Simulation summary

| compound | space group | system | theory | remark | result | lab value |
|---|---|---|---|---|---|---|
| C2H6IN | Pbca | - | PET-OMAD-S+D3(BJ) (machine-learned potential) | doubtful: it relaxed to a cell whose proportions differ from the given one's by over 8% | lowest zone-center optical phonon frequency (negative if imaginary) -57.11 cm^-1 | - |
| A15 Ti₃Ir | - | +2.25% uniaxial strain along [110] | r2SCAN-L | - | volume per atom 15.8 A^3/atom | unstrained Ti3Ir (Pm-3n): volume 15.71 Å³/atom (diffraction) |
| MnZn₃Te₂Se₂ | Cmm2, orthorhombic | on the lattice of MnNi3Te2Se2 | DFT (LDA) | - | net magnetization 0.62 μ_B/atom | - |
| TaW₂SiMo₂ | I4/mmm, tetragonal | - | PET-OMat-S (machine-learned potential) | - | Hill shear modulus 70.11 GPa; E_VRH 191.3 GPa; elastic stiffness constant C11 328.5 GPa; elastic stiffness constant C12 162.5 GPa; elastic stiffness constant C13 204.2 GPa; elastic stiffness constant C33 327.1 GPa | - |
| In₂TiTe₃ | P2₁/m, monoclinic | - | rev-vdW-DF2 | - | DOS within ~0.4 eV of E_F 0.562 states/eV per atom | - |
| ZnGeAs2 | Fdd2 | - | DFT-PBEsol | - | volume per atom 22.4 A^3/atom | ZnGeAs2 (I-42d): volume 22.40 Å³/atom (diffraction) |
| Ta3NbN4 | Imm2 | -0.5% biaxial strain in the (010) plane | DFT-r2SCAN | - | volume per atom 10.7 A^3/atom | - |
| Ga5Al3TeSe7 | P3m1 | at 3 GPa | HSE06+D3 | - | CBM effective mass 0.44 m0 | - |
| EuHg | Pm-3m, cubic | - | DFT-HSE06 | - | theoretical band gap E_g 0.00 eV | - |
| C₃₀H₁₀F₆N₂O₄S₂ | P2₁/c, monoclinic | at 4 GPa | rVV10 | doubtful: the cell isn't fully relaxed | volume per atom 9.4 A^3/atom | C30H10F6N2O4S2 (P21/c) at ambient pressure: volume 11.15 Å³/atom (296 K, diffraction) |
| Pb2NaCuS2F2 | P-4m2 | - | DFT-PBEsol | - | CBM effective mass 0.51 m0 | - |
| Cs2AuBi | Cmcm | - | PBEsol+D3(BJ) | - | theoretical band gap E_g 0.73 eV | - |